DFT results

formula	space group	case	functional	average volume per atom [Å^3/atom]	expt.
CdGa₄Se₇	C2/c	-	DFT (PBEsol)	26	-
CoSn₂	I4/mcm	+1.6% biaxial strain parallel to (100)	DFT (PBEsol)	18	unstrained CoSn2 (I4/mcm): volume = 18.42 Å³/atom (diffraction)
C₅Nb₂Ta₂V	R3m	-	MACE-MPA-0 (machine-learned potential)	11	-
AuLaPdSn₂	P4/nmm	-	DFT (PBEsol)	23	-